Computed values

| crystal | space group | measured | method | result |
|---|---|---|---|---|
| orthorhombic TaTi3Si2 | Fmm2, #42 | - | DFT-r2SCAN | electronic DOS in a window of about ±0.2 eV centered on the Fermi energy 0.510 states/eV per atom |
| In2GaBN4 | I-42m | - | DFT-HSE06 | calculated minimum direct energy gap 1.720 eV |
| orthorhombic CaYCo2Si | Imm2, #44 | - | DFT-HSE06 | enthalpy of formation -0.08 eV atom⁻¹ |
| cubic PdCl2 | Pa-3, #205 | PdCl2 (Pnnm): volume = 23.33 Å³/atom (diffraction) | DFT-r2SCAN | volume 19.4 Å³/atom |